Simulation summary

Formula & Space group & System & Functional & Cell volume per atom [Å^3/atom] & measured \\
\hline
Zr5Al2C3 & R-3m & - & PET-OMAD-S (machine-learned potential) & 16.1 & - \\
W$_{4}$Mo$_{3}$ intermetallic & Fmm2, No. 42 & [010] axis strained uniaxially by +2% & PET-MAD-S 1.6 (machine-learned potential) & 16.0 & - \\
cesium bismuth oxide CsBiO$_{2}$ & R$\bar{3}$m, No. 166 & - & PBE+D3(BJ) & 20.5 & - \\
NbCo$_{2}$ intermetallic & Fd$\bar{3}$m, No. 227 & - & PET-OMat-S (machine-learned potential) & 12.6 & volume = 12.95 Å³/atom (diffraction) \\
hafnium zirconium nitride Hf$_{2}$Zr$_{5}$N$_{7}$ & C2/m, No. 12 & -1.2% (010) biaxial strain & GGA-PBEsol & 11.5 & - \\
cadmium hafnium tin oxide Cd$_{2}$HfSnO$_{6}$ & C2/m, No. 12 & - & SevenNet-0+D3(BJ) (machine-learned potential) & 12.6 & - \\
NbMo intermetallic & Pm$\bar{3}$m, No. 221 & - & GGA-PBE & 16.8 & - \\
ordered GeS$_{0.25}$Se$_{0.75}$ & Pm, No. 6 & - & DFT-LDA & 21.1 & - \\
ordered Sn$_{0.5}$Ge$_{0.5}$S$_{0.25}$Se$_{0.75}$ & Pm, No. 6 & - & rev-vdW-DF2 & 24.8 & - \\
barium iron tantalate & P4/mmm, No. 123 & - & GGA-PBE & 13.8 & - \\
platinum palladium nickel silicide Pt$_{2}$PdNiSi$_{4}$ & Pm, No. 6 & - & PET-OMat-S (machine-learned potential) & 14.5 & - \\
germanium disulfide & P6$_{2}$22, No. 180 & - & r²SCAN+rVV10 & 28.8 & GeS2 (I-42d): volume = 22.88 Å³/atom (diffraction) \\
rutile hafnium oxide & - & - & CHGNet 0.3.0 (machine-learned potential) & 12.7 & HfO2 (P21/c): volume = 11.53 Å³/atom (diffraction) \\
AgCu2Sn & Pmn21 & -1% biaxial strain in the (001) plane & GGA-PBEsol & 15.2 & - \\
La2AgPbSi2 & Imm2 & - & MACE-MPA-0 (machine-learned potential) & 25.5 & - \\
Ge$_{5}$Si$_{9}$ & R3m, No. 160 & +0.5% (10$\bar{1}$0) biaxial strain & Tersoff (force field) & 21.1 & - \\
ordered In$_{0.5}$Al$_{0.5}$N & R$\bar{3}$m, No. 166 & -0.5% (0001) biaxial strain & optB88-vdW & 10.9 & - \\
potassium tantalum vanadium oxide K$_{2}$TaVO$_{6}$ & Fm$\bar{3}$m, No. 225 & - & GGA-PBEsol & 11.7 & - \\
hafnium rhodium germanide HfRhGe & P$\bar{6}$2m, No. 189 & - & r²SCAN & 16.2 & - \\
Cu2Al2Se3Te & C2 & +0.8% uniaxial strain along [100] & GGA-PBE & 23.7 & - \\
L12 PdAu3 & Pm-3m & +3% uniaxial strain along [001] & EAM (force field) & 16.5 & - \\
L10 iron platinum & P4/mmm, No. 123 & - & GGA-PBEsol & 13.5 & volume = 13.70 Å³/atom (diffraction) \\
Ta2NbN3 & P-62c & - & GGA-PBEsol & 11.2 & - \\
Ni2Ga4O9 & Pbam & - & PBE+U & 13.2 & - \\